Within DFT (PBEsol), tetragonal Al2Se2Te in No. 109 is found to have a static dielectric constant of 8.7.
Within GAM, low-cristobalite aluminum orthophosphate is found to have a static dielectric constant of 3.9. In the lab, AlPO4 (phase not stated) shows a static permittivity of 3 (microwave dielectric ceramic).
NaCl-type thallous bromide was studied in DFT (PBEsol), where its static dielectric constant equals 18.6. In experiments on TlBr (Pm-3m), the static permittivity is 30 (298 K, dielectric measurement).
tetragonal bismuth antimonate in No. 88 was studied in SG4, where its static dielectric constant equals 37.7. Experimentally, BiSbO4 (C2/c) has a static permittivity of 20.1 (powder, dielectric measurement at 1 MHz).
Within DFT (PBEsol), SrIn2O4 in Pnma (-1.6% biaxial strain in the (001) plane) is found to have a static dielectric constant of 13.6. In experiments on unstrained SrIn2O4 (Pnma), the static permittivity is 11.2 (polycrystal, infrared reflectivity).
tetragonal Rb2TeO2F4 in No. 87 (-2.4% axial strain along [001] at fixed cross-section) was studied in r2SCAN meta-GGA, where its static dielectric constant equals 4.9.
Within DFT (PBEsol), orthorhombic Zn3MoN4 in No. 31 (ε_biax = -3% in the (001) plane, all other strains zero) is found to have a static dielectric constant of 13.3.
Within r2SCAN meta-GGA, orthorhombic Cs3H2F in No. 71 (ε_biax = +1.5% in the (001) plane, all other strains zero) is found to have a static dielectric constant of 10.2.
tetragonal ordered Hg0.2Zn0.8S in No. 119 was studied in r2SCAN meta-GGA, where its static dielectric constant equals 11.9.
orthorhombic ordered BeCd0.5Zn0.5Se2 in No. 38 was studied in DFT (PBEsol), where its static dielectric constant equals 9.6.
orthorhombic ordered MgS0.6Te0.4 in No. 44 was studied in r2SCAN meta-GGA, where its static dielectric constant equals 7.1.
beta-Ge3N4 in P63/m (+1.2% shear strain between [1-100] and [11-20]) was studied in r2SCAN meta-GGA, where its static dielectric constant equals 9.3. Measurements on Ge3N4 (phase not stated) find a static permittivity of 6.5 (film).
Within r2SCAN meta-GGA, trigonal CsKPbF6 in No. 156 (biaxial ε∥ = -1%, (0001) plane) is found to have a static dielectric constant of 13.6.
Within DFT (PBEsol), tetragonal AgAlSiSe4 in No. 82 (uniaxial strain ε = -2% along [001]) is found to have a static dielectric constant of 9.8.
ZrSiO4 in I41/amd was studied in r2SCAN+D3(BJ), where its static dielectric constant equals 12.2. In experiments on it, the static permittivity is 12 (zircon, 293 K).
tetragonal ordered Cs0.75Rb0.25NaSe0.5Te0.5 in No. 107 was studied in DFT (PBEsol), where its static dielectric constant equals 9.1.
cubic TaAlF6 in No. 225 was studied in DFT (PBEsol), where its static dielectric constant equals 31.7.
Within DFT (PBEsol), triclinic LiAgMgSiSe3Te in No. 1 is found to have a static dielectric constant of 9.1.
Within r2SCAN meta-GGA, orthorhombic BaCdF4 in No. 36 is found to have a static dielectric constant of 10.1.
wurtzite-derived Mg2PN3 (+1% axial strain along [001] at fixed cross-section) was studied in DFT (PBEsol), where its static dielectric constant equals 9.7.
Within BLYP, rhombohedral Rb2AuI in No. 166 is found to have a static dielectric constant of 6.7.
Within r2SCAN meta-GGA, A-type yttrium(III) oxide (+1.8% [0001]/[11-20] shear strain) is found to have a static dielectric constant of 18.8. Measurements on unstrained Y2O3 (Ia-3) find a static permittivity of 15 (approximate value).
cubic caesium hafnium chloride in No. 225 was studied in r2SCAN meta-GGA, where its static dielectric constant equals 5.8.
CdS in P42/mnm (-3.6% uniaxial strain along [110], other dimensions held) was studied in DFT (PBEsol) (remark: doubtful), where its static dielectric constant equals 8.8. Measurements on unstrained CdS (wurtzite, P63mc) find a static permittivity of 8.7 (298 K, clamped).
Within r2SCAN meta-GGA, monoclinic ordered Ra2SrSe1.5S1.5 in No. 5 is found to have a static dielectric constant of 13.8.
monoclinic KNa2PO3S in No. 8 (biaxial ε∥ = -1%, (001) plane) was studied in r2SCAN meta-GGA, where its static dielectric constant equals 6.2.
Ba3SrCl4Br4 in I4mm was studied in r2SCAN meta-GGA, where its static dielectric constant equals 7.6.
Within DFT (PBEsol), monoclinic magnesium metastannate in No. 12 is found to have a static dielectric constant of 12.5. As measured, MgSnO3 (phase not stated) has a static permittivity of 33 (ceramic, 293 K, at 1 MHz).
Within DFT (PBEsol), cubic perovskite barium zirconium oxide (uniaxial strain ε = -2% along [001]) is found to have a static dielectric constant of 102.2. When unstrained BaZrO3 (cubic perovskite, Pm-3m) is measured, the static permittivity is 43.
Within DFT (PBEsol), rhombohedral ordered Ge0.3Si0.7 in No. 160 (remark: doubtful) is found to have a static dielectric constant of 14.4.
Within r2SCAN meta-GGA, CaC2-type barium dioxide (+2.4% [001]/[110] shear strain) is found to have a static dielectric constant of 14.0. As measured, unstrained BaO2 (I4/mmm) has a static permittivity of 10.7 (298 K, at 2 MHz).
CdTiO3 in R3c (on the lattice of MgTiO3) was studied in r2SCAN meta-GGA, where its static dielectric constant equals 37.9. When unstrained CdTiO3 (phase not stated) is measured, the static permittivity is 200 (293 K).